DFT (PBE) run on Al1 C1 (P63/mmc) finished: density of states within about 0.2 eV of the Fermi energy = 0.558 states/eV per atom, avg. Fermi velocity vF = 5.026 10⁵ m/s
PBE+SOC run on As1 In1 P1 Sb1 (Pmm2) finished: density of states within about 0.2 eV of the Fermi energy = 0.290 states/eV per atom, avg. Fermi velocity vF = 7.151 10⁵ m/s
DFT (PBEsol) run on Al1 As1 In3 Sb3 (Pmmm), +1.6% uniaxial strain along [100] finished: density of states within about 0.2 eV of the Fermi energy = 0.553 states/eV per atom
DFT-LDA run on Cr2 N3 Ta4 (C2/m) finished: density of states within about 0.2 eV of the Fermi energy = 0.754 states/eV per atom, spin polarization near the Fermi level = -3.10 %, largest on-site spin moment = 0.494 μ_B
PW91 run on ordered Hf0.5Ti0.5N (P4/mmm), +3.6% shear strain between [100] and [001] finished: density of states within about 0.2 eV of the Fermi energy = 0.418 states/eV per atom, avg. Fermi velocity vF = 7.156 10⁵ m/s, strain energy per atom = 5.732 meV/atom, τ = 4.908 GPa
DFT (PBEsol) run on MoVS4, sheet, +2% uniaxial strain in its plane, at right angles to a shortest lattice vector finished: density of states within about 0.2 eV of the Fermi energy = 0.520 states/eV per atom, strain energy per atom = 3.727 meV/atom, uniaxial membrane stress (negative in compression) = 2.167 N/m
optB86b-vdW run on Ge1 S4 Sb2 (R-3m), -0.5% biaxial strain in the (0001) plane finished: density of states within about 0.2 eV of the Fermi energy = 0.371 states/eV per atom
LDA (VWN) run on CdI2-type platinum diselenide, at 2 GPa finished: density of states within about 0.2 eV of the Fermi energy = 0.253 states/eV per atom
DFT (PBE) run on B2 AuCd, +1.6% biaxial strain in the (001) plane finished: density of states within about 0.2 eV of the Fermi energy = 0.253 states/eV per atom, avg. Fermi velocity vF = 14.81 10⁵ m/s, strain energy per atom = 1.491 meV/atom, mean in-plane stress σ∥ (positive = tensile) = 0.362 GPa
MS2 run on orthorhombic nickel monosilicide (Pnma), +1.6% biaxial strain in the (001) plane finished: density of states within about 0.2 eV of the Fermi energy = 0.244 states/eV per atom
r2SCAN+rVV10 run on Bi2 Ni3 Sn2 (Cm), +2% uniaxial strain along [100] finished: density of states within about 0.2 eV of the Fermi energy = 0.417 states/eV per atom
DFT-LDA run on Ni1 Si1 V1 (F-43m), +4.5% biaxial strain in the (111) plane, other dimensions held finished: density of states within about 0.2 eV of the Fermi energy = 1.399 states/eV per atom, avg. Fermi velocity vF = 1.162 10⁵ m/s, spin polarization near the Fermi level = 88.43 %, largest on-site spin moment = 0.972 μ_B
WC+SOC run on CsCl-type CaHg (remark: doubtful) finished: density of states within about 0.2 eV of the Fermi energy = 0.632 states/eV per atom, avg. Fermi velocity vF = 6.104 10⁵ m/s
optB88-vdW run on Ag1 Li1 Mg1 Sn1 (F-43m) finished: density of states within about 0.2 eV of the Fermi energy = 0.200 states/eV per atom, avg. Fermi velocity vF = 9.264 10⁵ m/s, isotropic shear modulus μ (Hill approximation) = 13.41 GPa, Young's modulus (Voigt–Reuss–Hill average) = 37.14 GPa, C11 = 55.31 GPa, C12 = 53.26 GPa
DFT (PBEsol) run on MnP-type tungsten phosphide (Pnma) finished: density of states within about 0.2 eV of the Fermi energy = 0.396 states/eV per atom
AM05 run on hcp silver (P63/mmc), +1.5% biaxial strain in the (0001) plane finished: density of states within about 0.2 eV of the Fermi energy = 0.297 states/eV per atom, avg. Fermi velocity vF = 12.99 10⁵ m/s
DFT (PBE) run on Ba2BiTaO6 (P4/mmm) finished: density of states within about 0.2 eV of the Fermi energy = 0.103 states/eV per atom
r2SCAN meta-GGA run on Ge2 Ni1 Pd1 (Pmc21) finished: density of states within about 0.2 eV of the Fermi energy = 0.273 states/eV per atom
DFT (PBEsol) run on double perovskite Ba2CaIrO6 (remark: doubtful) finished: density of states within about 0.2 eV of the Fermi energy = 0.407 states/eV per atom
DFT (PBEsol) run on Si1 Ta1 (P63/mmc), at 1.5 GPa finished: density of states within about 0.2 eV of the Fermi energy = 0.803 states/eV per atom
DFT-LDA run on BaCdMn2O6 (P-6m2) (remark: doubtful) finished: density of states within about 0.2 eV of the Fermi energy = 0.156 states/eV per atom, spin polarization near the Fermi level = 33.64 %
DFT (PBEsol) run on Ag6 C1 Se1 (P-6m2) finished: density of states within about 0.2 eV of the Fermi energy = 0.286 states/eV per atom
DFT (PBEsol) run on rock-salt HgTe (Fm-3m), started as rocksalt finished: density of states within about 0.2 eV of the Fermi energy = 0.569 states/eV per atom, avg. Fermi velocity vF = 8.646 10⁵ m/s, isotropic shear modulus μ (Hill approximation) = 19.73 GPa, Young's modulus (Voigt–Reuss–Hill average) = 53.30 GPa, energy relative to the P3221 phase = 43.15 meV/atom, Poisson's ratio (Voigt–Reuss–Hill average) = 0.351 [observed: HgTe (F-43m): shear modulus = 14.7 GPa, Young's modulus = 39.4 GPa (290 K, Hill average from single-crystal stiffnesses), Poisson's ratio = 0.344 (isotropic average of measured elastic constants)]
DFT (PBE) run on TaS2, sheet, +2% biaxial strain in its plane finished: density of states within about 0.2 eV of the Fermi energy = 0.573 states/eV per atom, strain energy per atom = 8.362 meV/atom, avg. in-plane σ2D (tension > 0) = 2.102 N/m